Sr2Cu3O4Cl2 (I4/mmm, no. 139)
functional: r2SCAN+U
mean atomic volume: 17.2 A^3/atom
observed: volume = 17.07 Å³/atom (diffraction)

CaRh3Ge6 (Cmcm, no. 63)
functional: DFT-r2SCAN
intensity reflection coefficient at 450 nm: 48 %
intensity reflection coefficient at 550 nm: 47 %
intensity reflection coefficient at 633 nm: 50 %
intensity reflection coefficient at 650 nm: 50 %